Simulation summary

PBE gives rhombohedral aluminum carbide (remark: without LO-TO splitting) a maximum zone-center phonon frequency (no LO-TO splitting) of 845 1/cm. When it is measured, the highest zone-centre phonon is 864.4 cm⁻¹ (powder, Raman). MACE-MPA-0 (machine-learned potential) predicts that trigonal K₃As₅O₉ [P31m] has a mean atomic volume of 21.1 Å^3/atom. PET-OMat-S (machine-learned potential) predicts that orthorhombic NbReCo₂P₂ [Pmn2₁] has a bulk modulus B of 241 GPa. PBEsol predicts that cubic PbTe (lead telluride) [Fm-3m] (under an applied pressure of 4 GPa) has a computed minimum direct band gap of 0.472 eV. In the lab, PbTe (rocksalt, Fm-3m) at ambient pressure shows a smallest direct gap of 0.32 eV (300 K, direct).